First-principles data

When orthorhombic Al3Gd2Ge4 (space group Cmce) is calculated with PBE+U, the unit-cell parameter a is 6.120 Å, the b-axis lattice constant is 14.81 Å and the c is 7.903 Å. In experiments on Al3Gd2Ge4 (Cmce), a = 5.958, b = 14.864, c = 7.762 Å (polycrystal, X-ray powder diffraction, on the paper's own axes). We ran DFT-PBE on Cs2PbZnBr6 (space group I4/m) and found that its unit-cell parameter a is 7.976 Å, its c is 11.42 Å, its density is 4.652 g/cc and its ⟨d_NN⟩ is 2.930 Å. We ran DFT-PBE on monoclinic Sn2Ni3Sb2 (space group C2/m) (uniaxial [001] strain of -0.5%) and found that its unit-cell parameter a is 12.34 Å, its b-axis lattice constant is 4.105 Å, its c is 5.278 Å, its density is 8.366 g/cc, its ⟨d_NN⟩ is 2.594 Å and its shortest Sb–neighbor distance in the first coordination shell is 2.538 Å. We ran DFT-PBE on orthorhombic ordered Sn0.5Ge0.5O2 (space group Cmmm) ((010) biaxial strain, ε = +3%) and found that its unit-cell parameter a is 6.723 Å, its b-axis lattice constant is 6.604 Å, its c is 3.179 Å, its density is 6.008 g/cc, its ⟨d_NN⟩ is 2.002 Å and its shortest O–neighbor distance in the first coordination shell is 1.975 Å. We ran DFT-PBE on GeSi3 (space group C2) and found that its unit-cell parameter a is 9.520 Å, its b-axis lattice constant is 6.744 Å, its c is 6.740 Å, its density is 3.398 g/cc, its ⟨d_NN⟩ is 2.369 Å and its angle β between the conventional lattice vectors a and c is 134.9 deg. We ran DFT-r2SCAN on MgCdGeSiO6 (space group R3) (+1.5% biaxial strain in the (0001) plane) and found that its unit-cell parameter a is 5.023 Å, its c is 14.09 Å, its density is 5.395 g/cc, its ⟨d_NN⟩ is 1.886 Å, its shortest Mg–neighbor distance in the first coordination shell is 2.060 Å and its longest Mg–neighbour distance in the first coordination sphere is 2.224 Å. When argutite (GeO2) (P = 12 GPa) is calculated with DFT (LDA), the unit-cell parameter a is 4.307 Å, the c is 2.848 Å, the density is 6.575 g/cc, the ⟨d_NN⟩ is 1.855 Å, the shortest O–neighbor distance in the first coordination shell is 1.855 Å and the longest O–neighbour distance in the first coordination sphere is 1.857 Å. In the lab, GeO2 (P42/mnm) at ambient pressure shows a = 4.396 Å (298 K, X-ray powder diffraction). In the lab, GeO2 (rutile structure, P42/mnm) at ambient pressure shows a density of 6.279 g/cm³ (298 K). When monoclinic Mo4SSeTe6 (space group Pm) is calculated with r2SCAN+D3(BJ), the unit-cell parameter a is 5.988 Å, the b-axis lattice constant is 3.457 Å, the c is 13.74 Å, the density is 7.360 g/cc, the ⟨d_NN⟩ is 2.627 Å and the angle β between the conventional lattice vectors a and c is 90.01 deg. When tetragonal MoTi2N3 (space group I4/mmm) (P = 12 GPa) is calculated with DFT-PBEsol, the unit-cell parameter a is 2.961 Å, the c is 12.56 Å, the density is 7.049 g/cc, the ⟨d_NN⟩ is 2.073 Å, the shortest N–neighbor distance in the first coordination shell is 2.067 Å and the longest N–neighbour distance in the first coordination sphere is 2.135 Å. When InAlN2 (space group P3m1) (+1.5% biaxial strain in the (0001) plane) is calculated with DFT-PBEsol, the unit-cell parameter a is 3.365 Å, the c is 10.74 Å, the density is 5.353 g/cc, the ⟨d_NN⟩ is 1.980 Å, the shortest In–neighbor distance in the first coordination shell is 2.101 Å and the longest In–neighbour distance in the first coordination sphere is 2.195 Å. When orthorhombic Fe4Sc3Ge2Si2 (space group Immm) is calculated with DFT-PBE, the unit-cell parameter a is 3.902 Å, the b-axis lattice constant is 6.646 Å and the c is 12.79 Å. We ran DFT-PBEsol on DyScTe2 (space group R-3m) and found that its unit-cell parameter a is 4.202 Å, its c is 20.93 Å, its density is 7.202 g/cc and its ⟨d_NN⟩ is 2.956 Å.